Computed values

compound & symmetry & functional & remark & result & expt. \\
\hline
Ru3Mo3Al2 & R32 & PET-OMAD-S (machine-learned potential) & - & G$_{Hill}$ 96.52 GPa; aggregate Young's modulus Y (VRH) 254.5 GPa; elastic stiffness coefficient c$_{11}$ 349.4 GPa; elastic stiffness coefficient c$_{12}$ 171.0 GPa; elastic stiffness coefficient c$_{13}$ 174.8 GPa; elastic stiffness coefficient c$_{33}$ 360.6 GPa & - \\
TiZnIn2 & P4/mmm & PBEsol & doubtful: differences from other cells or methods may come from unequal k-meshes, smearings or other settings & G$_{Hill}$ 54.96 GPa; aggregate Young's modulus Y (VRH) 138.5 GPa; elastic stiffness coefficient c$_{11}$ 170.8 GPa; elastic stiffness coefficient c$_{12}$ 58.33 GPa; elastic stiffness coefficient c$_{13}$ 60.35 GPa; elastic stiffness coefficient c$_{33}$ 166.3 GPa & - \\
Ge1 La2 Mg1 O6 & C2/m & rVV10 & - & calculated E$_{g}$ 3.92 eV & - \\
Nb1 Pt2 & Immm & PBEsol & - & volume 15.5 Å³ per atom & volume 15.60 Å³/atom (diffraction) \\